Crystal & Symmetry & Case & expt. & Method & Remark & Result \\
\hline
LiZnN & F-43m & +0.5% uniaxial strain along [111] & - & DFT-PBEsol & without LO-TO splitting & highest zone-center phonon frequency 483 cm-1 \\
paraelectric barium monoaluminate & - & uniaxial strain ε = +0.75% along [1$\bar{1}$00] & unstrained BaAl2O4 (P6322): volume 14.88 Å³/atom (diffraction) & DFT-HSE06 & - & volume 15.0 Å³/atom \\
R-niobia & - & uniaxial strain ε = -3% along [001] & - & HISS & doubtful & lowest optical phonon at the zone centre (negative if imaginary) 100.0 cm⁻¹ \\
WNi$_{6}$In intermetallic & P4/mmm & - & - & BEEF-vdW & - & density of states within about 0.2 eV of the Fermi level 0.914 states/eV per atom \\
bismuth aluminum oxide (BiAlO$_{3}$) & R$\bar{3}$ & using the BiGaO$_{3}$ cell parameters & - & DD-r2SCANH & - & calculated smallest direct gap 5.414 eV \\
CsTlCu2Cl4 & I222 & - & - & DFT-HSE06 & - & volume 33.0 Å³/atom \\
Ca$_{2}$SbBr & R$\bar{3}$m & - & - & PET-OMAD-S (machine-learned potential) & - & formation energy -1.44 eV/atom \\
HfIr3 & Pm-3m & - & - & DFT (LDA) & without LO-TO splitting & highest zone-center phonon frequency 181 cm-1 \\
TiCo4Ge3 & I4/mmm & - & - & SOGGA & - & volume 11.8 Å³/atom \\
Cd$_{2}$I$_{3}$Cl$_{3}$ & C2 & - & - & AM05 & doubtful: it includes the strain energy of another functional's geometry & formation energy -0.68 eV/atom \\
WRuCu$_{2}$ intermetallic & I4/mmm & - & - & DFT-HSE06 & - & density of states within about 0.2 eV of the Fermi level 0.393 states/eV per atom; mean Fermi velocity 6.767 10⁵ m/s \\
cadmium hafnium nitride (CdHfN$_{2}$) & I$\bar{4}$2d & - & - & DFT-PBEsol & - & mean electron effective mass 0.46 m_e \\
yttrium chromium fluoride (YCrF$_{6}$) & R$\bar{3}$ & - & - & DFT-PBEsol & doubtful & hole mass (harmonic mean over directions) 7.768 m_e \\
L12 Pt$_{3}$Cd & - & ε$_{biax}$ = +1.6% in the (001) plane & - & DFT-HSE06 & - & density of states within about 0.2 eV of the Fermi level 0.725 states/eV per atom; mean Fermi velocity 5.329 10⁵ m/s; energy relative to the unstrained cell 4.121 meV/atom; mean in-plane stress, positive in tension 2.118 GPa \\
Mg$_{2}$ScZn$_{6}$ intermetallic & P6/mmm & - & - & DFT-HSE06 & - & density of states within about 0.2 eV of the Fermi level 0.414 states/eV per atom \\
w-boron nitride & P6$_{3}$mc & uniaxial strain ε = -3% along [11$\bar{2}$0] & unstrained BN (F-43m): thermal conductivity 760 W/(m K) (300 K); unstrained BN (P63/mmc): thermal conductivity 4.8 W/(m K) (along c, 295 K, time-domain thermoreflectance); unstrained BN (hexagonal, P63/mmc): thermal conductivity 585 W/(m K) (in the basal plane, bulk, boron-10 isotopically enriched) & DFT-PBEsol & - & lowest optical phonon at the zone centre (negative if imaginary) 467.9 cm⁻¹; mean lattice thermal conductivity at 300 K 811.2 W/(m K); lattice thermal conductivity across the c axis at 300 K 838.3 W/(m K); lattice thermal conductivity along the c axis at 300 K 757.0 W/(m K); mean lattice thermal conductivity at 300 K with a single isotope of each element 1492 W/(m K) \\
Th$_{4}$N$_{4}$BrF$_{3}$ & I4mm & - & - & DFT-r2SCAN & - & volume 17.8 Å³/atom \\
tetragonal SrTiO3 & I4/mcm & +3.6% shear strain between [110] and [001] & - & rigid-ion Morse (force field) & doubtful & lowest optical phonon at the zone centre (negative if imaginary) 108.2 cm⁻¹ \\
Mn2FeAl & P4/mmm & - & - & DFT-PBEsol & - & net magnetic moment 1.34 μB/atom \\
Cs2SiClBr5 & I4mm & - & - & DD-r2SCANH & - & calculated smallest direct gap 4.815 eV \\
SrSbBiO6 & P312 & -3% uniaxial strain along [11-20] & - & OFR2 & - & volume 15.1 Å³/atom \\
Na2Te5 & C2/m & - & - & PET-OMAD-S (machine-learned potential) & doubtful: it relaxed to a cell whose proportions differ from the given one's by over 8% & lowest optical phonon at the zone centre (negative if imaginary) 32.25 cm⁻¹ \\
BaAl intermetallic & Cmcm & - & - & DFT (LDA) & - & formation energy -0.14 eV/atom \\
In$_{2}$Au$_{2}$Ag intermetallic & P$\bar{3}$m1 & - & - & DFT-PBEsol & - & volume 20.6 Å³/atom \\